DFT results

compound	symmetry	system	method	remark	result	expt.
lithium magnesium palladium antimonide LiMgPdSb	#216	compare: mixture	PBEsol against the same mixture relaxed again	-	energy in PBEsol above the mixture of its competing phases 49 meV per atom	-
Ba2Ge2Se5	Pnma	(011) surface	r2SCAN+rVV10	-	surface energy 0.35 J/m2	-
dysprosium silver antimonide DyAgSb2	#129	-	r2SCAN+rVV10	-	density 8.91 g/cm³; energy above competing phases -27 meV/atom; states at Fermi level 0.27 per eV per atom	-
K2SnBr6	P21/c	-	r2SCAN+rVV10	-	shear modulus 6 GPa; Young's modulus 16 GPa	-
calcium aluminum fluoride Ca2AlF7	#62	-	r2SCAN+rVV10	-	volume 12.6 Å³/atom	volume 12.84 Å³/atom (diffraction)
Ni5ZrO4(BO3)2	#26	-	r2SCAN+U	-	density 5.27 g/cm³; energy above competing phases 51 meV/atom	-
tin oxide SnO2	#154	-	HSE06	-	theoretical least direct gap 3.48 eV	SnO2 (P42/mnm): band gap 3.5 eV (approximate)
gallium aluminum nitride Ga3AlN4	#6	-	r2SCAN, quasi-harmonic to first order	-	mean linear thermal expansion at 300 K by r2SCAN 3.6 10⁻⁶/K; mean linear thermal expansion from 300 to 1000 K by r2SCAN 5.3 10⁻⁶/K; mean Grüneisen parameter at 300 K by r2SCAN 0.85; thermal pressure coefficient at 300 K by r2SCAN 2.14 MPa/K	-
Sc-Co compound Sc3Co	#63	no spin	r2SCAN	-	energy of formation -0.11 eV/atom	-
Hg8Cd7TcTe8S8	#1	-	r2SCAN	the magnetic order is undecided	largest atomic moment 3.34 μB; magnetisation 0.00 T; size of the spin polarisation at Fermi level 0.00 %; lead of parallel spins over the best other order -2 meV per magnetic atom	-
SrTa2O6	Pnma	-	HSE06	-	theoretical least direct gap 4.86 eV; theoretical band gap with spin-orbit coupling 4.84 eV	band gap 4.4 eV (orthorhombic)
anti-Ruddlesden-Popper Sr4P2O	#139	-	r2SCAN	-	net moment 0.00 μB/atom	-
erbium molybdenum carbide ErMoC2	#62	-	r2SCAN	-	energy of formation -0.41 eV/atom	-
lanthanum nickel silicide LaNi2Si	#63	slab: large	r2SCAN	+4.13 eV on another face	adsorption energy of C less that of O by r2SCAN 3.74 eV	-
Ga2Te5	I4/m	(110) surface	r2SCAN+rVV10	-	ionization energy 5.18 eV	-
CsCl-type CsF	#221	-	r2SCAN	-	density 5.25 g/cm³; energy above competing phases 72 meV/atom; cohesive energy 3.55 eV/atom	CsF (Fm-3m): cohesive energy 169 kcal/mol (six-coordinate structure); CsF (NaCl structure, Fm-3m): density 4.627 g/cm³
Ca2Ge3O8	C2/m	-	HSE06	-	theoretical band gap 5.06 eV	-
copper beryllium indium sulfide CuBe2InS4	#121	-	r2SCAN	-	electrons' distance to the next band at their edge 0.84 eV; holes' least distance to the next band, among the states near their edge 0.00 eV; hole mass in the lightest direction 1.02 mₑ; hole mass in the heaviest direction 1.02 mₑ; distance from the holes' edge to the other spin's 0.00 eV; holes' distance to the next band at their edge 0.00 eV	-
hafnium tin oxide HfSnO4	#13	-	r2SCAN+rVV10	-	energy of formation -2.88 eV/atom	-
SrSiTeO6	#149	-	r2SCAN+rVV10	-	volume 12.7 Å³/atom	-
hafnium niobium boride HfNbB2	#38	-	r2SCAN+rVV10	-	density 10.09 g/cm³; energy above competing phases 8 meV/atom; cohesive energy 7.36 eV/atom; states at Fermi level 0.33 per eV per atom	-
corundum-type In2O3	R-3c	(01-12) surface	r2SCAN	-	ionization energy 6.17 eV	In2O3 (Ia-3): ionisation energy 8.15 eV
Mg2InSbN4	#31	(010) slab	r2SCAN+rVV10	-	semilocal electron affinity 3.79 eV; semilocal ionisation energy 5.31 eV	-
ZB InP	-	-	r2SCAN	-	electronic permittivity by r2SCAN 9.62	electronic permittivity 9.61 (300 K)
LaAu3Ge2	C2/m	neutral La vacancy, La-rich	r2SCAN	-	defect formation energy 4.29 eV	-
Cd2OS	I-42d	(110) surface	band alignment in G0W0 (on r2SCAN's bands)	-	ionisation energy by G0W0 6.88 eV; electron affinity by G0W0 at the most stable face 5.48 eV	-
orthorhombic BeSiN2	Pna21	interstitial Ni	r2SCAN	-	binding energy of one added Ni atom -6.08 eV; volume that one added Ni atom takes up 15.2 Å³; change of the cell's net moment with one Ni atom added 0.00 μB	-
Zr2Ti3Ge4	P21/c	(30-2) surface	r2SCAN	-	work function 3.91 eV	-
spinel Mg2GeO4	-	-	r2SCAN, without spin-orbit coupling, over all directions	-	mean electron mass 0.36 m_e	-
zirconium palladium silicide ZrPd5Si	#123	(001) slab	the study of adsorption in BEEF-vdW (on RPBE's structures)	-	spread of the adsorption energy of H over BEEF-vdW's ensemble 0.07 eV; spread of the adsorption energy of O over BEEF-vdW's ensemble 0.17 eV; spread of the adsorption energy of H less that of O over BEEF-vdW's ensemble 0.14 eV	-
chalcopyrite CuAlS2	#122	-	the study of doping limits (r2SCAN, against HSE06's band edges)	-	p-type doping limit above the valence-band top -0.27 eV; n-type doping limit below the conduction-band bottom 1.47 eV; lower doping limit -0.27 eV	-
LiCu7Ga8O16	C2/m	(120) surface	r2SCAN	-	surface energy 0.83 J/m2	-